Simulation summary

Within r2SCAN+rVV10, Li2Hg3S4 (C2/m) is found to have a volume of 20.7 A^3/atom.

Within r2SCAN, SiNBr (Iba2) is found to have a volume of 19.5 A^3/atom.

LuPdCuIn (P4/nmm) was studied in r2SCAN, where its volume equals 17.9 A^3/atom.

Measurements on ZrO2 (P21/c) find a volume of 11.88 Å³/atom (diffraction). zirconium dioxide (I4/m) was studied in r2SCAN, where its volume equals 16.2 A^3/atom.

Within r2SCAN, Pd<sub>3</sub>Bi (I-4) is found to have a volume of 18.0 A^3/atom.

Within r2SCAN+rVV10, IrTeBr (R-3) (spin polarization neglected) is found to have a volume of 24.7 A^3/atom.

Within PBE, Be<sub>4</sub>OF<sub>6</sub> (F-43m) is found to have a volume of 10.3 A^3/atom.

Sr2BiI (R-3m) was studied in PBE, where its volume equals 42.0 A^3/atom.

In the lab, LaTe2 (P4/nmm) shows a volume of 31.74 Å³/atom (diffraction). lanthanum ditelluride (P4/nmm) was studied in r2SCAN, where its volume equals 32.3 A^3/atom.

Within PBE, Li<sub>7</sub>Sn (R-3m) is found to have a volume of 18.8 A^3/atom.

In experiments on HfV2 (Fd-3m), the volume is 16.80 Å³/atom (diffraction). Within PBE, HfV<sub>2</sub> (P6/mmm) is found to have a volume of 16.9 A^3/atom.

Within r2SCAN, Sm<sub>2</sub>Bi (I4/mmm) is found to have a volume of 30.8 A^3/atom.

YMn4Al8 (No. 139) was studied in r2SCAN, where its volume equals 15.5 A^3/atom.

LiCe<sub>2</sub>Cu<sub>2</sub>Si<sub>3</sub> (Cmcm) was studied in r2SCAN, where its volume equals 18.3 A^3/atom.

HfFeP (P-62m) (spin polarization neglected) was studied in r2SCAN, where its volume equals 13.4 A^3/atom.

In the lab, SrSO4 (Pnma) shows a volume of 12.79 Å³/atom (diffraction). strontium sulfate (Cmcm) was studied in HSE06, where its volume equals 14.7 A^3/atom.

Cs2BaBr4 (Cc) was studied in r2SCAN+rVV10, where its volume equals 38.4 A^3/atom.

Within r2SCAN+rVV10, EuBiO<sub>4</sub> (P2/c) is found to have a volume of 13.5 A^3/atom.

La2Nb2N5Cl (Imm2) was studied in r2SCANh, where its volume equals 15.0 A^3/atom.

Within r2SCAN, LuIrZnGe (F-43m) is found to have a volume of 16.7 A^3/atom.

Within r2SCAN+U, MnVO4 (Cmmm) is found to have a volume of 9.6 A^3/atom.

As measured, ZrNBr (Pmmn) has a volume of 21.37 Å³/atom (diffraction). alpha-zirconium nitride bromide was studied in HSE06, where its volume equals 23.9 A^3/atom.

Within PBE, LiNbO3-type lead nickelate is found to have a volume of 11.9 A^3/atom.

Experiment gives CeRhAs (Pnma) a volume of 19.92 Å³/atom (diffraction). CeRhAs (P-6m2) was studied in r2SCAN, where its volume equals 20.1 A^3/atom.